Computed values

Crystal, Space group, Case, Method, Remark, Result, experiment
4H-Ge, -, -2.4% uniaxial strain along [11-20], DFT-r2SCAN, -, V/N 22.4 Å3/atom, "unstrained Ge (Fd-3m): volume = 22.63 Å³/atom (298 K, diffraction)"
B₃AlP₃As, "Amm2, no. 38", at 3 GPa, DFT-PBEsol, -, density of states within about 0.2 eV of the Fermi energy 0.071 states/eV per atom, -
monoclinic HfO₂, "P2₁/c, no. 14", +1% uniaxial strain along [001], HSE12, -, computed electronic band gap 6.16 eV, "unstrained HfO2 (monoclinic, P21/c): band gap = 5.7 eV"
Sc₂TiSiC, "P4/mmm, no. 123", -, DFT-HSE06, -, lowest Γ-point phonon frequency excluding acoustic modes (imaginary reported as negative) 120.0 cm-1, -
Lu₂In₂GaN₅, "R3̄m, no. 166", -, DFT-r2SCAN, -, D_calc 9.739 g/cm³; average nearest-neighbour interatomic distance 2.296 Å; a-axis length 3.290 Å; unit cell dimension c 39.25 Å; mean distance d_avg of the 6 nearest atoms from the Lu site 2.324 Å, -
Y₂Fe₂Ga, "Immm, no. 71", -, DFT-HSE06, doubtful, E_f -0.17 eV per atom, -
Au, -, -0.75% uniaxial strain along [111], PET-OMat-S (machine-learned potential), -, strain energy 0.039 meV atom⁻¹; stress along the uniaxial loading direction (positive for tension) -0.086 GPa, -
Ag₂In₂SeS₃, "C2, no. 5", +0.5% biaxial strain in the (001) plane, DFT (LDA), -, V/N 24.2 Å3/atom, -
IrPdSi, "F4̄3m, no. 216", -, PET-OMAD-S (machine-learned potential), -, E_f -0.65 eV per atom, -
LiBeP, "P6₃/mmc, no. 194", -, DFT-r2SCAN, -, D_calc 2.247 g/cm³; average nearest-neighbour interatomic distance 2.378 Å; a-axis length 3.918 Å; unit cell dimension c 5.217 Å; mean distance d_avg of the 12 nearest atoms from the Be site 2.611 Å, "LiBeP (anti-PbFCl type, P4/nmm): density = 1.98 g/cm³"
Mg₃Pd₃In, "R3̄m, no. 166", -, DFT-r2SCAN, -, E_f -0.62 eV per atom, -
SrGaPO, "P3m1, no. 156", on the lattice of BaGaPO, mBEEF, -, computed electronic band gap 1.96 eV, -
YNaSTe, "Cmmm, no. 65", -, MACE-MPA-0 (machine-learned potential), -, bulk modulus K 46 GPa, -
ordered Ge₀.₃Si₀.₇, "R3m, no. 160", +1.5% biaxial strain in the (0001) plane, B3PW91, -, computed electronic band gap 1.46 eV, "Ge0.3Si0.7 (alloy, amorphous): optical gap = 1.5 eV (film, hydrogenated (a-SiGe:H), Tauc plot)"
Sb₃AlN₃P, "P3m1, no. 156", on the lattice of In3AlN3P, AM05+SOC, -, density of states within about 0.2 eV of the Fermi energy 0.347 states/eV per atom, -
SnGe₂C, "R3m, no. 160", -2% biaxial strain in the (0001) plane, DFT-PBEsol, doubtful, phonon contribution to the basal-plane electrical resistivity at 300 K 67.66 μΩ·cm; ρph(300 K) along c 114.9 μΩ·cm; λe-ph 0.176; 300 K electron mean free path 11.95 nm, -
Al₄NAs₂P, "P3m1, no. 156", -, DFT-r2SCAN, without LO-TO splitting, highest optical phonon frequency at Γ 713 cm-1, -
LiSe₈, "P1̄, no. 2", -, HSE06+D3(BJ), -, computed electronic band gap 0.00 eV, -
Zn3In3As2PTe3, Cm, -, DFT-PBEsol, -, polycrystalline longitudinal sound velocity 3.981 km/s; polycrystalline transverse sound velocity 2.139 km/s; Debye temperature ΘD from the average sound velocity 235.3 K, -
RbGeAs, "P3m1, no. 156", -, DFT-PBEsol, doubtful, average high-frequency dielectric constant 12.47; long-wavelength index of refraction (isotropic average) 3.531, -
Hg₂CuSbS₄, "I4̄2m, no. 121", -, DFT-HSE06, -, E_f -0.17 eV per atom, -
YTaAs, "I4/mmm, no. 139", +0.75% biaxial strain in the (001) plane, DFT-r2SCAN, -, V/N 20.6 Å3/atom, -
GeSi₂, "I4̄m2, no. 119", -2.4% uniaxial strain along [001], PBEsol on HSE06 bands + SOC, doubtful, "isotropically averaged electron mobility μe at 300 K 1910 cm2/V·s; μn (∥ stress, 300 K) 394.1 cm2/V·s; average electron mobility perpendicular to the stress at 300 K 2667 cm2/V·s", -
NaLuRuH₆, "F4̄3m, no. 216", -, DFT-PBEsol, -, V/N 8.9 Å3/atom, -
Co₂Fe₃, "C2/m, no. 12", +2.4% biaxial strain in the (001) plane, N12, -, V/N 11.3 Å3/atom, -
Sc₂AlN₃, "P3̄m1, no. 164", -, PET-OMat-S (machine-learned potential), -, V/N 10.5 Å3/atom, -
NaTlAg2Te2, P-3m1, -, TM, -, average electron effective mass 0.07 mₑ, -
ordered Cd₀.₇₅Hg₀.₂₅F₂, "Pm, no. 6", -, DFT-r2SCAN, -, average electron effective mass 0.36 mₑ, -
SrCa₂Te₃, "P3̄m1, no. 164", -, DFT-PBEsol, -, reciprocal of the direction-averaged inverse hole effective mass 0.309 mₑ; G_Hill 23.94 GPa; Hill-averaged Young's modulus 59.57 GPa; stiffness matrix element C11 68.64 GPa; stiffness matrix element C12 20.24 GPa, -
KNaH₄N₂, "Pm, no. 6", -, DFT-HSE06, doubtful: it includes the strain energy of another functional's geometry, E_f -0.33 eV per atom, -
BaPt₂Zn₂, "I4/mmm, no. 139", +3.38% shear strain between [100] and [001], HISS, -, computed electronic band gap 0.00 eV, -
Ge2SSe2Te, P3m1, -, rev-vdW-DF2, -, V/N 23.8 Å3/atom, -